DFT results

According to GGA-PBEsol, TiSiO4 (space group Cmmm) (remark: without LO-TO splitting) has a top zone-centre optical mode of 849 cm⁻¹. According to GGA-PBEsol, the (11-20) surface plane of Ge3SSeTe (space group P3m1) (7.9 Å thick) has a mean nearest-neighbour distance of 2.547 Å, a separation of the film's two opposite outermost atomic planes of 6.476 Å and a shortest interatomic distance of 2.438 Å. According to PBE+rVV10L, AlCu (space group R-3m) (remark: doubtful: it includes the strain energy of another functional's geometry) has a formation energy per atom of -0.1 eV per atom. Experimentally, AlCu (C2/m) has a formation enthalpy of -9.8 kcal/mol (298 K). At the rev-vdW-DF2 level, TiSnPt2S2Se6 (space group Cm) shows a formation energy per atom of -0.6 eV per atom. According to r²SCAN, the (11-20) surface plane of Pt2CdSn (space group P-6m2) (6.2 Å thick) has a calculated E_gap of 0.0 eV. At the LAK level, TiAlO3 (space group R3c) shows a density of states N(E) averaged over approximately EF ± 0.4 eV of 0.489 states/eV per atom, a spin polarisation in the vicinity of the Fermi level of 99.92 % and a maximum site-projected spin moment of 0.922 μB. At the MACE-MPA-0 (machine-learned potential) level, scrutinyite-type SnO2 shows a cell volume per atom of 12 Å³/atom. Experiment gives SnO2 (P42/mnm) a volume of 11.91 Å³/atom (diffraction). According to PET-OMat-S (machine-learned potential), the Pt(S)^0 defect in Pt3S2Se4 (space group C2/m) (27-atom supercell, elemental reference states) (remark: doubtful: it includes the strain energy of another functional's geometry) has a formation energy E_f of 1.1 eV. According to HSEsol, the (001) surface plane of scheelite-type AgReO4 (5.8 Å thick) has an ionization potential of 8.7 eV. According to GGA-PBEsol, WC-type TaN has a density of states N(E) averaged over approximately EF ± 0.4 eV of 0.064 states/eV per atom. According to r²SCAN, the V(Te)^0 defect in ZnHgSTe (space group P3m1) (36-atom supercell, elemental reference states) has a formation energy E_f of 1.8 eV. At the r²SCAN level, Sc3Al2N5 (space group C2/m) shows a direction-averaged hole mass mh (harmonic mean) of 0.439 m_e. According to GGA-PBEsol, the (0001) surface plane of β-Ge3N4 (7.8 Å thick) has an ionization potential of 6.0 eV. According to MACE-MPA-0 (machine-learned potential), ScVAlAs (space group Pmn21) has a B0 of 104 GPa. At the GGA-PBE level, HfSiN2O (space group Cm) shows an electron effective mass of 1.10 m_e. According to LDA, the V(O)^0 defect (next to 3 Mo) in WMoO4 (space group P-6m2) (24-atom supercell, elemental reference states) (remark: doubtful: it includes the strain energy of another functional's geometry) has a formation energy E_f of 5.2 eV. At the r²SCAN level, CdIn2Se2S2 (space group C2) shows a formation energy per atom of -0.8 eV per atom. At the PBE+D2 level, Sc2GaAl3N6 (space group C2/m) shows a calculated E_gap of 1.7 eV. At the GGA-PBEsol level, a two-dimensional structure of BiSb3S2Te4 shows a conduction band minimum below the vacuum level of 4.4 eV. According to MACE-MPA-0 (machine-learned potential), the (110) surface plane of HfTiN2 (space group P4/mmm) (4.3 Å thick) has a specific surface energy of 1.4 J m⁻². At the HSE level, the In(Ga)^0 defect in In2GaAs3 (space group Cm) (30-atom host supercell) shows a calculated maximum bandgap in the neighbourhood of the Fermi energy of 0.746 eV and a calculated occupied-unoccupied gap of 0.746 eV. At the HSE06@PBE level, the (11-20) surface plane of Ag2ClBr (space group R-3m) (8.1 Å thick) shows a calculated E_gap of 2.5 eV. At the r²SCAN level, MoRe3S4Te4 (space group R3m) shows an a-axis lattice constant of 7.141 Å and a cell length c of 17.84 Å. According to GGA-PBE, the I(Te) defect in a sheet of Al2TeSe (1/9 substitution) (remark: doubtful) has a work function of 3.7 eV.